DFT results

Calculations on Cs$_{6}$ICl$_{5}$ [C2/m] with r2SCAN+rVV10 yield a volume of 44 Å3/atom. Calculations on V$_{4}$GaC$_{2}$S [P$\bar{6}$m2] with DFT-r2SCAN yield a volume of 12 Å3/atom. With DFT-r2SCAN, we obtain for HoCu4Cd [F-43m] a volume of 15 Å3/atom. Experimentally, it has a volume of 15.75 Å³/atom (diffraction). With DFT-r2SCAN, we obtain for NaTl$_{2}$CuF$_{8}$ [P$\bar{1}$] a volume of 14 Å3/atom. With DFT-r2SCAN, we obtain for CaTa$_{6}$Sn$_{6}$ [P6/mmm] a volume of 21 Å3/atom. Calculations on Pb$_{2}$Pa$_{2}$Se$_{7}$ [Imm2] with r2SCAN+rVV10 yield a volume of 26 Å3/atom. With DFT-r2SCAN, we obtain for SrRhSbO$_{6}$ [P312] a volume of 14 Å3/atom. With DFT-r2SCAN, we obtain for Mg4Rh5Sn [P4/mmm] a volume of 15 Å3/atom. Calculations on BaSr3 [P4/mmm] with DFT-r2SCAN yield a volume of 58 Å3/atom. Calculations on ScMgSi [I4/mmm] with DFT-r2SCAN yield a volume of 19 Å3/atom. With r2SCAN+U, we obtain for NiTa$_{2}$Te$_{2}$O$_{10}$ [P$\bar{1}$] a volume of 13 Å3/atom. With DFT-r2SCAN, we obtain for Ba$_{4}$Sr$_{2}$Y$_{3}$Sb$_{3}$O$_{18}$ [P1] a volume of 15 Å3/atom.